DFT results

At the PET-OMAD-S (machine-learned potential) level, TiWAu (space group P-3m1) shows a volume per atom of 16 Å3/atom.
At the GGA-PBEsol level, InGa2P2Sb (space group Cm) shows a volume per atom of 25 Å3/atom.
According to r²SCAN, Ta4GeSn3 (space group P-43m) has a volume per atom of 29 Å3/atom.
According to GGA-PBEsol, Hf4Al2CN (space group P-3m1) has a volume per atom of 16 Å3/atom.
At the OFR2 level, Mg2RuIn2Ga (space group C2/m) shows a volume per atom of 19 Å3/atom.
At the HSEsol+SOC level, NbW3 (space group P42/mmc) shows a volume per atom of 16 Å3/atom.
According to r²SCAN, Al3B2N4Sb (space group R3m) has a volume per atom of 11 Å3/atom.
At the r²SCAN level, CdZn7S7Se (space group P3m1) shows a volume per atom of 21 Å3/atom.
According to GGA-PBEsol, Pb4MgSe2Te3 (space group R3m) has a volume per atom of 30 Å3/atom.
At the HSE level, NiAl4Si (space group P4/mmm) shows a volume per atom of 16 Å3/atom.
At the r²SCAN+SOC level, Rb4KH5 (space group R-3m) shows a volume per atom of 26 Å3/atom.
At the LC-ωPBE level, Li2SrI4 (space group C2/m) shows a volume per atom of 39 Å3/atom.
According to r²SCAN+D3(BJ), CaClI (space group C2/m) ([001] axis strained uniaxially by +3%) has a volume per atom of 35 Å3/atom.
At the GGA-PBEsol level, cubic antiperovskite Na3OI shows a volume per atom of 20 Å3/atom.
According to HSE, Zr4SiC2Sb (space group P-6m2) has a volume per atom of 17 Å3/atom.
According to GGA-PBEsol, CaMg2Sb2 (space group P-3m1) has a volume per atom of 28 Å3/atom. In experiments on it, the volume is 28.51 Å³/atom (diffraction).
According to MACE-MPA-0+D3(BJ) (machine-learned potential), CdHg2S3 (space group Cmc21) has a volume per atom of 26 Å3/atom.
At the SevenNet-0 (machine-learned potential) level, YbNi4Cd (space group F-43m) (-1% equibiaxial strain in (111)) shows a volume per atom of 14 Å3/atom.
According to GGA-PBEsol, Ti6Mn3TlIn2 (space group Cmmm) has a volume per atom of 16 Å3/atom.
According to PET-MAD-S 1.6 (machine-learned potential), InGaAl2Sb4 (space group P3m1) has a volume per atom of 31 Å3/atom.
According to GGA-PBEsol, alpha-lithium oxide (-1.5% equibiaxial strain in (110)) has a volume per atom of 8 Å3/atom. In the lab, unstrained Li2O (Fm-3m) shows a volume of 8.19 Å³/atom (diffraction).
According to rSCAN, TaAuZn2 (space group Fm-3m) has a volume per atom of 16 Å3/atom.
According to GGA-PBEsol, LiAu2BiCl6 (space group R-3) has a volume per atom of 24 Å3/atom.
According to vdW-DF3-opt1, α-TiAu has a volume per atom of 17 Å3/atom. In the lab, TiAu (Pm-3m) shows a volume of 17.23 Å³/atom (diffraction).
At the GGA-PBEsol level, BeCd3Te4 (space group P-43m) shows a volume per atom of 31 Å3/atom.
According to r²SCAN, Sc2PbTiO6 (space group R3) has a volume per atom of 12 Å3/atom.
According to LDA, Nb2VAu2 (space group I4/mmm) has a volume per atom of 16 Å3/atom.
At the PET-OMat-S (machine-learned potential) level, Y2CN2O2 (space group P63/mmc) ([0001] axis strained uniaxially by +2.25%) shows a volume per atom of 14 Å3/atom.
According to LDA, CsCl-type potassium hydride (space group Pm-3m) (+2.4% equibiaxial strain in (001)) has a volume per atom of 18 Å3/atom. When unstrained KH (Fm-3m) is measured, the volume is 23.15 Å³/atom (diffraction).
At the r²SCAN level, BeCdSn2P4 (space group I-4) shows a volume per atom of 23 Å3/atom.
According to GGA-PBEsol, YCuAg (space group C2/m) has a volume per atom of 19 Å3/atom.
At the HSE level, WRu2Ni (space group P4/mmm) shows a volume per atom of 13 Å3/atom.